Simulation summary

Compound & Space group & Case & Theory & Remark & Formation enthalpy [eV atom⁻¹] & experiment \\
\hline
monoclinic lithium tantalate (LiTaO$_3$) & C2/m & - & SevenNet-0 (machine-learned potential) & - & -2.7 & LiTaO3 (rhombohedral, R3c): formation enthalpy = -1416 kJ/mol (powder, 298 K, oxide melt solution calorimetry with thermochemical cycle) \\
CaSc2Te2Se2 & P2/m & - & PET-OMat-S+D3(BJ) (machine-learned potential) & - & -1.6 & - \\
orthorhombic Cs$_2$Pt$_3$Se$_4$ & Fmmm & - & LDA & - & -0.7 & - \\
monoclinic HfZrGe$_2$O$_8$ & Pm & - & PBEsol & - & -2.6 & - \\
orthorhombic Si$_8$CGe$_7$ & Amm2 & - & TPSS & - & 0.1 & - \\
orthorhombic Li$_2$CdSiO$_4$ & C222$_1$ & - & PBE & - & -2.2 & - \\
monoclinic Ga$_8$P$_7$Sb & Cm & - & PBE+D3(BJ) & - & -0.3 & - \\
GeSb2SeTe3 & R3m & sheet, 1 layer & LDA & - & -0.1 & - \\
orthorhombic dicalcium germanide (Ca$_2$Ge) & Pnma & - & PBEsol & - & -0.6 & - \\
tetragonal Be$_3$B$_2$O$_6$ & P4$_2$/mnm & - & PBE & doubtful: it includes the strain energy of another functional's geometry & -2.3 & Be3B2O6 (phase not stated): formation enthalpy = -2.926 eV/atom (298 K) \\
Ba6N2AsP & Fm-3m & - & r2SCAN & - & -0.9 & - \\
monoclinic Sr$_3$Zn$_6$Sb$_2$As$_4$ & C2/m & - & PW91 & - & -0.6 & - \\
monoclinic Hf$_3$C$_2$N & C2/m & - & PBE & doubtful: it includes the strain energy of another functional's geometry & -1.4 & - \\
Co3Ge2 & P-6m2 & - & LDA & doubtful: it includes the strain energy of another functional's geometry & -0.1 & - \\
MnSnSbAsO8 & Cm & - & PBE & - & -1.3 & - \\
HfMo & Cmmm & - & rev-vdW-DF2 & doubtful: it includes the strain energy of another functional's geometry & 0.1 & - \\
AlN & F-43m & - & PBE+D3(BJ) & doubtful: it includes the strain energy of another functional's geometry & -1.5 & AlN (P63mc): formation enthalpy = -76.5 kcal/mol (298 K) \\
orthorhombic Na$_4$Pd$_3$AuPb$_4$ & C222 & - & PET-OMat-S (machine-learned potential) & - & -0.3 & - \\
trigonal Sb$_3$In$_2$ & P-3m1 & - & PET-OMAD-S (machine-learned potential) & doubtful: it relaxed to a cell whose proportions differ from the given one's by over 8% & 0.1 & - \\
tetragonal Ni$_2$Cu$_2$AlIn$_3$ & I4mm & - & SevenNet-0 (machine-learned potential) & - & -0.1 & - \\
monoclinic Ti$_2$TaNbV$_2$N$_6$ & C2 & - & rSCAN & doubtful: it includes the strain energy of another functional's geometry & -1.4 & - \\
rhombohedral HfZrMoW$_3$ & R3m & - & PBE & - & -0.2 & - \\
In4AlGaP4As2 & C222 & - & PBE & - & -0.3 & - \\
HfZr4N5 & R-3m & - & LDA & doubtful: it includes the strain energy of another functional's geometry & -2.4 & - \\